Computed values

When TiCrN2 (R-3m) (at 4.5 GPa) is calculated with PBEsol, the volume is 8.7 Å³/atom.

We ran rev-vdW-DF2 on WReS4 (P-6m2) and found that its volume is 17.8 Å³/atom.

When GaSc3O6 (R3) (+0.5% biaxial strain in the (0001) plane) is calculated with PET-OMat-S (machine-learned potential), the volume is 11.6 Å³/atom.

When SnBa₂ (No. 62) (+3% uniaxial strain along [001]) is calculated with RPBE, the volume is 46.7 Å³/atom.

We ran PET-OMAD-S (machine-learned potential) on MoB2 (P63/mmc) (at 16 GPa) and found that its volume is 8.6 Å³/atom. In the lab, MoB2 (P6/mmm) at ambient pressure shows a volume of 8.36 Å³/atom (diffraction).

When MoNbS₃Se (No. 156) is calculated with LDA, the volume is 18.2 Å³/atom.

When NaLa2FeO6 (R-3) is calculated with PBEsol, the volume is 12.1 Å³/atom.

We ran PET-OMat-S (machine-learned potential) on TaCu (C2/m) (-1.5% uniaxial strain along [100]) and found that its volume is 15.4 Å³/atom.

When GaInN₂ (No. 26) is calculated with PET-MAD-S 1.6+D3(BJ) (machine-learned potential), the volume is 13.2 Å³/atom.

We ran PET-OMat-S (machine-learned potential) on GeSc2SeTe3 (Imm2) (+1.6% uniaxial strain along [010]) and found that its volume is 28.8 Å³/atom.

When Li7SbO6 (R3) is calculated with MACE-MPA-0 (machine-learned potential), the volume is 9.6 Å³/atom. Experimentally, it has a volume of 9.05 Å³/atom (diffraction).

We ran SCAN on Pb₂SSe (No. 123) and found that its volume is 27.8 Å³/atom.

When FeCo (No. 11) is calculated with RPBE, the volume is 12.0 Å³/atom. In experiments on FeCo (Pm-3m), the volume is 11.66 Å³/atom (diffraction).

When 8H-ZnS (P63mc) is calculated with Stillinger-Weber (force field), the volume is 19.7 Å³/atom. In the lab, it shows a volume of 19.71 Å³/atom (8-layer polytype, diffraction).

When Ge₂Bi₂STe₄ (No. 8) is calculated with PBE, the volume is 32.4 Å³/atom.

When CdCaAsCl (P-6m2) is calculated with PBE+D3(BJ), the volume is 28.1 Å³/atom.